DFT results

HSE06+D3(BJ) gives C₉H₉ClO₃ (space group P2₁) (under an applied pressure of 1 GPa) a calculated direct band gap of 4.244 eV and a m_h* (harmonic average over directions) of 2.159 m_e. HSE06 gives Ca₂MnO₃ (space group Immm) (uniaxially strained by +3.6% along [010]) a magnetic moment of 0.00 μ_B/atom. optB86b-vdW gives Bi₂SbSe₄ (space group Imma) (remark: doubtful: it includes the strain energy of another functional's geometry) a formation enthalpy of -0.27 eV atom⁻¹. PBEsol gives Mo2NiCuAl6 (space group Amm2) a mean atomic volume of 14.0 Å^3/atom. PET-OMat-S (machine-learned potential) predicts that Ga2Al4N3As3 (space group P3m1) has a Voigt–Reuss–Hill shear modulus of 41.22 GPa, an E_VRH of 107.1 GPa, a second-order elastic constant C11 of 128.3 GPa, a second-order elastic constant C12 of 51.18 GPa, a second-order elastic constant C13 of 67.14 GPa and a second-order elastic constant C33 of 194.3 GPa. HSE06 gives BaAl2GeO6 (space group R-3) a calculated direct band gap of 5.946 eV and a m_h* (harmonic average over directions) of 1.748 m_e. HSE06 predicts that Cd₆Zn₂Se₅Te₃ (space group P3m1) (sheared by +1.5% between the [0001] and [11̄00] axes) has a calculated VBM–CBM gap of 0.92 eV. v2-sregTM gives CoNi2Ge (space group P4/mmm) a calculated VBM–CBM gap of 0.00 eV. r²SCAN predicts that Ga2AlP2As (space group I4/mmm) (remark: without LO-TO splitting) has a highest phonon wavenumber at q = 0 (without LO–TO splitting) of 275 1/cm. r²SCAN gives In₂Te (space group Cmcm) (under an applied pressure of 4 GPa) an average DOS within approximately ±0.2 eV of the Fermi level of 0.334 states/eV per atom. LDA predicts that CsSrCaO6Br (space group R3) (on the lattice of CsSrCaO6I) has an effective mass of electrons of 0.67 m_e. rVV10 gives Si2H12B2N2 (space group P21/c) (remark: doubtful) a m_h* (harmonic average over directions) of 1.781 m_e. HLE16 predicts that Na₄Li₄HfTiO₈ (space group P1̄) (remark: doubtful) has an effective mass of electrons of 3.59 m_e. PBEsol predicts that Sc2AlN3 (space group Cmc21) has an effective mass of electrons of 0.48 m_e. PBEsol predicts that LiNbRhGa (space group F4̄3m) has an effective mass of electrons of 0.27 m_e. SG4 gives TlInCuCl₂Br₂ (space group I4mm) (remark: doubtful: it includes the strain energy of another functional's geometry) an energy relative to the ordered Cmcm structure of -0.634 meV per atom. PBEsol predicts that Cu₄Al (space group R3̄m) (sheared by +5.4% between the [0001] and [112̄0] axes) has an average DOS within approximately ±0.2 eV of the Fermi level of 0.325 states/eV per atom, an E_strained − E_unstrained of 5.781 meV per atom and a shear component of the stress tensor of 2.828 GPa. PET-MAD-S 1.6 (machine-learned potential) predicts that CsLiGeF₆ (space group P312) has a second-order elastic constant C44 of 14.53 GPa, a VRH Poisson's ratio of 0.298, a polycrystalline longitudinal sound velocity of 3.629 km/s, a polycrystalline transverse sound velocity of 1.946 km/s and an elastic-constant Debye temperature T_D of 253.6 K. HSE06 predicts that TiPtPb (space group F4̄3m) has a mean atomic volume of 20.5 Å^3/atom. MACE-MPA-0 (machine-learned potential) predicts that MnFe5Al4 (space group P4/mmm) has a Voigt–Reuss–Hill shear modulus of 88.58 GPa, an E_VRH of 220.3 GPa, a second-order elastic constant C11 of 215.1 GPa, a second-order elastic constant C12 of 104.8 GPa, a second-order elastic constant C13 of 116.5 GPa and a second-order elastic constant C33 of 183.4 GPa. optB88-vdW gives La₄FeCuCo₂Ge₈ (space group Cm) (under an applied pressure of 7.5 GPa) an average DOS within approximately ±0.4 eV of the Fermi level of 0.555 states/eV per atom. revTPSS gives 4H-Ag (space group P6₃/mmc) (-3% [0001] uniaxial strain, lateral dimensions fixed) an average DOS within approximately ±0.2 eV of the Fermi level of 0.266 states/eV per atom and a Fermi-surface average of v_F of 13.63 10⁵ m/s. In experiments on Ni3Ge (Pm-3m), the C44 is 103 GPa (single crystal). PBEsol predicts that L12 Ni₃Ge has a second-order elastic constant C44 of 121.2 GPa, a VRH Poisson's ratio of 0.303, a polycrystalline longitudinal sound velocity of 6.084 km/s, a polycrystalline transverse sound velocity of 3.234 km/s and an elastic-constant Debye temperature T_D of 484.4 K. r²SCAN predicts that BaVS₃ (space group Pm3̄m) (under an applied pressure of 6 GPa) (remark: doubtful) has a largest local magnetic moment (spin contribution) of 0.980 Bohr magnetons.